Computed values

## Ag2CuAl (P3m1)
EAM (force field) results
volume: 16 Å³ per atom

## HfTa3C4 (Pm-3m), +2% biaxial strain in the (111) plane
RPBE results
volume: 12 Å³ per atom

## Fe (#225)
MACE-MPA-0 (machine-learned potential) results
volume: 10 Å³ per atom
measured: Fe (Im-3m): volume 11.64 Å³/atom (10 K, diffraction)

## Li3LaPBi (#156)
DFT (r2SCAN) results
volume: 21 Å³ per atom

## TiMoN2 (#174)
DFT (PBE) results
volume: 11 Å³ per atom

## Sn4Ge2Se3Te3 (#10), at 2 gigapascals
DFT (LDA) results
volume: 26 Å³ per atom

## InGaO3 (#155)
SevenNet-l3i5 (machine-learned potential) results
volume: 12 Å³ per atom
measured: InGaO3 (P63/mmc): volume 11.42 Å³/atom (diffraction)

## Cs2NiF6 (Fm-3m)
DFT (PBE) results
volume: 21 Å³ per atom

## Nb3V3Sn2 (R32)
MACE-MPA-0 (machine-learned potential) results
volume: 17 Å³ per atom

## PbSn (R-3m), +3% biaxial strain in the (10-10) plane
DFT (r2SCAN) results
volume: 30 Å³ per atom

## Sm-type Li, [0001] axis strained uniaxially by +1%
BLYP results
volume: 20 Å³ per atom
measured: unstrained Li (R-3m): volume 21.06 Å³/atom (20 K, diffraction)

## orthorhombic perovskite BaTiO3, (001)-plane biaxial strain: -1.2%
DFT (PBE) results
volume: 13 Å³ per atom
measured: unstrained BaTiO3 (Amm2): volume 12.85 Å³/atom (diffraction)